Q: What does rev-vdW-DF2 give for a nanosheet of Sb₂Se₃ (Pnma, No. 62) (1-layer)?
A: The E_vac − E_VBM is 5.51 eV.
In experiments on Sb2Se3 (orthorhombic, Pbnm setting, Pnma), the ionisation energy is 5.13 eV ((100) face, XPS valence band edge and secondary electron cut-off).

Task: estimate the HSE06@PBE result for a (112̄0)-oriented BiNaF₄ surface (R3̄m, No. 166) (thickness t = 6.0 Å).
Answer: E_vac − E_VBM 7.32 eV

Q: What does r²SCAN give for the (001) surface of TiO2 (Pnma) (4.5 Å film)?
A: The E_vac − E_VBM is 6.65 eV.
In the lab, TiO2 (P42/mnm) shows an ionisation energy of 7.57 eV (single crystal, (001) face, UPS work function plus XPS valence-band edge).

Q: What does GGA-PBEsol give for a (112̄0)-oriented Al₂CS surface (R3m, No. 160) (thickness t = 6.9 Å)?
A: The E_vac − E_VBM is 4.90 eV.

Q: What does GGA-PBE give for a (112̄0)-oriented InAgTe₂ surface (R3m, No. 160) (thickness t = 7.0 Å)?
A: The E_vac − E_VBM is 5.02 eV.

Q: What does GGA-PBE give for a (112̄0)-oriented SnAgTeSe surface (R3m, No. 160) (thickness t = 8.4 Å)?
A: The E_vac − E_VBM is 5.00 eV.

Task: estimate the r2SCAN+rVV10 result for a (101̄0)-oriented surface of greenockite (CdS) (thickness t = 10.7 Å).
Answer: E_vac − E_VBM 6.21 eV
As measured, CdS (P63mc) has an ionisation energy of 7.26 eV (photoemission).

Task: estimate the GGA-PBE result for the (110) surface of rock-salt NaCl (Fm-3m) (15.8 Å film).
Answer: E_vac − E_VBM 6.25 eV
Measurements on NaCl (Fm-3m) find an ionisation energy of 9 eV.